{"compound": "Mn3Co6Ga2Sb", "space_group": "P-3m1", "method": "DFT (PBEsol)", "calculated band gap [eV]": 0.00}
{"compound": "Li-Pt-Cd compound LiPt6Cd", "space_group": "P4/mmm", "method": "DFT-LDA", "calculated band gap [eV]": 0.00}
{"compound": "TaNbCN", "space_group": "Pm", "method": "r²SCAN+rVV10", "calculated band gap [eV]": 0.00}
{"compound": "Au4InAg", "space_group": "R3", "method": "PBE+D3(BJ)", "calculated band gap [eV]": 0.00}
{"compound": "Pt2Si (platinum silicide)", "space_group": "Pnma", "system": "with the lattice vectors of Ni2Si", "method": "DFT (PBE)", "calculated band gap [eV]": 0.00}
{"compound": "cubic BaTiO3", "space_group": "Pm-3m", "system": "4 GPa, initial space group Pm-3m", "method": "DFT (PBEsol)", "calculated band gap [eV]": 1.86, "experiment": "BaTiO3 (Pm-3m) at ambient pressure: band gap = 3.41 eV (thermal gap from high-temperature equilibrium conductivity (above 600 C), conductivity minimum vs PO2)"}
{"compound": "SnSSe", "space_group": "Cm", "system": "-1% uniaxial deformation along [010]", "method": "PBE+D3(BJ)", "calculated band gap [eV]": 0.58, "experiment": "SnSSe (alloy, P-3m1): band gap = 1.59 eV (nanostructure, diffuse reflectance)"}
{"compound": "ordered Sn0.5Si0.5O2", "space_group": "Cmmm", "method": "PBEsol0", "calculated band gap [eV]": 4.76}
{"compound": "TaAs2 (tantalum arsenide)", "space_group": "C2/m", "system": "+1.6% biaxial (010) strain at constant perpendicular cell length", "method": "HSEsol", "calculated band gap [eV]": 0.00}
{"compound": "WTe2 (tungsten telluride)", "system": "ultrathin sheet, isotropic in-plane strain of +3%", "method": "HSEsol", "calculated band gap [eV]": 1.28}
{"compound": "Ni-Al compound NiAl5", "space_group": "C2/m", "system": "-4.5% uniaxial deformation along [100]", "method": "DFT (PBEsol)", "calculated band gap [eV]": 0.00}
{"compound": "Ag-Cu-Sn compound Ag2CuSn", "space_group": "Pm", "system": "biaxial ε_∥ = -1.2%, (001) plane", "method": "DFT (PBEsol)", "calculated band gap [eV]": 0.00}
{"compound": "HfSiO4", "space_group": "C2", "method": "r2SCAN meta-GGA", "calculated band gap [eV]": 5.29, "experiment": "HfSiO4 (amorphous): band gap = 6.0 eV"}
{"compound": "Zn2PbGeO6", "space_group": "R3", "system": "with the lattice vectors of Zn2SnGeO6", "method": "mBJ", "calculated band gap [eV]": 1.70}
{"compound": "Sc2Ge2Te5", "space_group": "P-3m1", "method": "PBEsol0", "calculated band gap [eV]": 1.66}
{"compound": "Co-Ni-Sn compound CoNi2Sn6", "space_group": "I4/mmm", "method": "DFT-LDA", "calculated band gap [eV]": 0.00}